With MACE-MPA-0 (machine-learned potential), we obtain for RuCoAl$_2$ [P4mm] a Voigt–Reuss–Hill shear modulus of 115.3 GPa, a VRH-averaged elastic modulus E of 286.9 GPa, a C$_{11}$ of 319.2 GPa, a C$_{12}$ of 119.4 GPa, a C$_{13}$ of 114.6 GPa and a C$_{33}$ of 344.8 GPa.
Calculations on HfZrNb$_2$N$_4$ [Pmm2] with PET-MAD-S 1.6 (machine-learned potential) yield a Voigt–Reuss–Hill shear modulus of 177.8 GPa, a VRH-averaged elastic modulus E of 427.8 GPa, a ν (Hill average) of 0.203, an isotropic aggregate V$_P$ of 7.090 km/s, a shear sound speed (polycrystalline) of 4.329 km/s and a Debye temperature from elastic wave velocities of 636.3 K.
With SevenNet-l3i5+D3(BJ) (machine-learned potential), we obtain for SnPtS2Se2 [Pm] a Voigt–Reuss–Hill shear modulus of 21.76 GPa, a VRH-averaged elastic modulus E of 56.10 GPa and a ν (Hill average) of 0.289.
Calculations on Ag$_3$PbP$_7$ [P2$_1$/m] with PET-OMat-S (machine-learned potential) yield a Voigt–Reuss–Hill shear modulus of 24.02 GPa, a VRH-averaged elastic modulus E of 60.47 GPa, a ν (Hill average) of 0.259, an isotropic aggregate V$_P$ of 3.793 km/s, a shear sound speed (polycrystalline) of 2.164 km/s and a Debye temperature from elastic wave velocities of 255.5 K.
With PET-OMat-S (machine-learned potential), we obtain for MnFePt$_3$Ni$_3$ [Pmm2] a Voigt–Reuss–Hill shear modulus of 92.60 GPa and a VRH-averaged elastic modulus E of 227.3 GPa.
Calculations on CsRbSn2Cl6 [P4/mmm] with PET-OMAD-S+D3(BJ) (machine-learned potential) yield a Voigt–Reuss–Hill shear modulus of 10.58 GPa, a VRH-averaged elastic modulus E of 27.97 GPa, a C$_{11}$ of 64.11 GPa, a C$_{12}$ of 6.96 GPa, a C$_{13}$ of 7.34 GPa and a C$_{33}$ of 64.51 GPa.
Calculations on Li$_7$BiO$_6$ [R3] with PET-OMAD-S (machine-learned potential) yield a Voigt–Reuss–Hill shear modulus of 56.87 GPa, a VRH-averaged elastic modulus E of 138.5 GPa, a C$_{11}$ of 155.4 GPa, a C$_{12}$ of 37.65 GPa, a C$_{13}$ of 50.40 GPa and a C$_{33}$ of 149.3 GPa.
With PBEsol, we obtain for Bi$_3$Sb$_5$ [R3m] a Voigt–Reuss–Hill shear modulus of 23.76 GPa, a VRH-averaged elastic modulus E of 60.19 GPa, a C$_{11}$ of 91.82 GPa, a C$_{12}$ of 27.68 GPa, a C$_{13}$ of 28.19 GPa and a C$_{33}$ of 50.30 GPa.
Calculations on InAl2As3 [P3m1] with PET-MAD-S 1.6 (machine-learned potential) yield a Voigt–Reuss–Hill shear modulus of 33.72 GPa, a VRH-averaged elastic modulus E of 85.95 GPa, a C$_{11}$ of 113.9 GPa, a C$_{12}$ of 41.06 GPa, a C$_{13}$ of 33.86 GPa and a C$_{33}$ of 126.2 GPa.
Calculations on Zr$_3$S$_2$Se$_4$ [C2/m] with MACE-MPA-0+D3(BJ) (machine-learned potential) yield a Voigt–Reuss–Hill shear modulus of 25.48 GPa, a VRH-averaged elastic modulus E of 62.03 GPa and a ν (Hill average) of 0.217.
With PET-OMat-S (machine-learned potential), we obtain for Nb4TiCN4 [R3m] a Voigt–Reuss–Hill shear modulus of 115.9 GPa, a VRH-averaged elastic modulus E of 304.6 GPa, a C$_{11}$ of 423.8 GPa, a C$_{12}$ of 169.9 GPa, a C$_{13}$ of 221.8 GPa and a C$_{33}$ of 383.6 GPa. As measured, Nb4TiCN4 (alloy, Fm-3m) has a Young's modulus of 460 GPa (sound velocity).
Calculations on MnAgGe [I4/mmm] with PET-OMat-S (machine-learned potential) yield a Voigt–Reuss–Hill shear modulus of 18.65 GPa, a VRH-averaged elastic modulus E of 50.79 GPa, a C$_{11}$ of 80.41 GPa, a C$_{12}$ of 63.13 GPa, a C$_{13}$ of 36.60 GPa and a C$_{33}$ of 117.8 GPa.
With PET-OMat-S+D3(BJ) (machine-learned potential), we obtain for Bi$_2$TiWO$_8$ [C2] a Voigt–Reuss–Hill shear modulus of 57.94 GPa, a VRH-averaged elastic modulus E of 152.9 GPa, a ν (Hill average) of 0.319, an isotropic aggregate V$_P$ of 5.125 km/s, a shear sound speed (polycrystalline) of 2.640 km/s and a Debye temperature from elastic wave velocities of 374.8 K.
With PET-MAD-S 1.6 (machine-learned potential), we obtain for Nb$_3$Ta$_3$Al$_2$ [Pmm2] a Voigt–Reuss–Hill shear modulus of 59.79 GPa, a VRH-averaged elastic modulus E of 158.2 GPa, a ν (Hill average) of 0.323, an isotropic aggregate V$_P$ of 4.689 km/s, a shear sound speed (polycrystalline) of 2.397 km/s and a Debye temperature from elastic wave velocities of 308.1 K.
With MACE-MPA-0 (machine-learned potential), we obtain for Al4HfZrC5 [R3m] a Voigt–Reuss–Hill shear modulus of 111.8 GPa, a VRH-averaged elastic modulus E of 281.3 GPa, a C$_{11}$ of 365.5 GPa, a C$_{12}$ of 142.6 GPa, a C$_{13}$ of 98.24 GPa and a C$_{33}$ of 340.8 GPa.
Calculations on HfOS (hafnium oxysulfide) [P2$_1$3] with CHGNet 0.3.0 (machine-learned potential) yield a Voigt–Reuss–Hill shear modulus of 20.37 GPa, a VRH-averaged elastic modulus E of 57.19 GPa, a C$_{11}$ of 111.9 GPa, a C$_{12}$ of 92.66 GPa, a C$_{44}$ of 33.47 GPa and a ν (Hill average) of 0.404.
With PBEsol, we obtain for BaSrZr$_2$O$_6$ [Fm$\bar{3}$m] a Voigt–Reuss–Hill shear modulus of 96.55 GPa, a VRH-averaged elastic modulus E of 242.2 GPa, a C$_{11}$ of 334.0 GPa, a C$_{12}$ of 79.06 GPa and a C$_{44}$ of 80.09 GPa.
Calculations on rock-salt LaAs [Fm-3m] with PBE yield a Voigt–Reuss–Hill shear modulus of 42.01 GPa, a VRH-averaged elastic modulus E of 104.1 GPa, a C$_{11}$ of 154.3 GPa, a C$_{12}$ of 22.64 GPa and a C$_{44}$ of 30.85 GPa.
Calculations on ScAlN2 [P3m1] with PBE yield a Voigt–Reuss–Hill shear modulus of 65.06 GPa, a VRH-averaged elastic modulus E of 171.5 GPa, a C$_{11}$ of 261.2 GPa, a C$_{12}$ of 113.0 GPa and a C$_{13}$ of 120.1 GPa.
Calculations on Ta$_3$Te$_5$Se [Cm] with PET-OMat-S (machine-learned potential) yield a Voigt–Reuss–Hill shear modulus of 41.26 GPa, a VRH-averaged elastic modulus E of 96.74 GPa, a ν (Hill average) of 0.172, an isotropic aggregate V$_P$ of 3.388 km/s, a shear sound speed (polycrystalline) of 2.131 km/s and a Debye temperature from elastic wave velocities of 237.0 K.
Calculations on Sn$_3$N$_4$ (tritin tetranitride) [P31c] with SevenNet-l3i5 (machine-learned potential) yield a Voigt–Reuss–Hill shear modulus of 41.98 GPa, a VRH-averaged elastic modulus E of 111.3 GPa, a C$_{11}$ of 166.1 GPa, a C$_{12}$ of 81.34 GPa, a C$_{13}$ of 73.98 GPa and a C$_{33}$ of 170.3 GPa. In experiments on Sn3N4 (γ, spinel, Fd-3m), the shear modulus is 64 GPa (nanoindentation).
Calculations on RbNaBi$_2$F$_8$ [P2/m] with PBEsol yield a Voigt–Reuss–Hill shear modulus of 21.08 GPa and a VRH-averaged elastic modulus E of 55.14 GPa.
With PBEsol, we obtain for paraelectric lithium metaniobate a Voigt–Reuss–Hill shear modulus of 94.97 GPa, a VRH-averaged elastic modulus E of 235.9 GPa, a C$_{11}$ of 281.2 GPa, a C$_{12}$ of 71.08 GPa and a C$_{13}$ of 99.82 GPa. In the lab, LiNbO3 (R3c) shows a Young's modulus of 170 GPa. In the lab, LiNbO3 (trigonal, R3c) shows a shear modulus of 66.86 GPa (single crystal, 298 K, Hill average of single-crystal constants, adiabatic, ultrasonic pulse).
Calculations on IrCoNiSi$_6$ [Imm2] with PET-OMat-S (machine-learned potential) yield a Voigt–Reuss–Hill shear modulus of 44.45 GPa and a VRH-averaged elastic modulus E of 122.6 GPa.